In experiments on CdSe (F-43m), the band gap is 1.7 eV (sphalerite, 300 K, direct). When sphalerite-type CdSe is calculated with GLLB-SC, the computed band gap is 1.38 eV.

When IrCsF₆ (R3̄m) is calculated with PBEsol+SOC, the computed band gap is 0.39 eV.

Experimentally, Zn2PN3 (Cmc21) has a band gap of 3.8 eV (powder, 295 K, diffuse reflectance). When Zn2PN3 (Cmc21) is calculated with DD-r2SCANH, the computed band gap is 4.66 eV.

We ran LDA on CuSi₂ (Fm3̄m) and found that its computed band gap is 0.00 eV.

When Mo2FeTe4 (P-1) is calculated with HSE06, the computed band gap is 0.59 eV.

When SnAl₂ZnN₄ (Cm) is calculated with evGW@r2SCAN, the computed band gap is 3.18 eV.

When CaSnCl4 (C2/m) is calculated with HSE06, the computed band gap is 3.83 eV.

When Y₃LaSi₄ (Amm2) (Amm2 ordering, 50% unlike pairs) is calculated with HSE06, the computed band gap is 0.00 eV.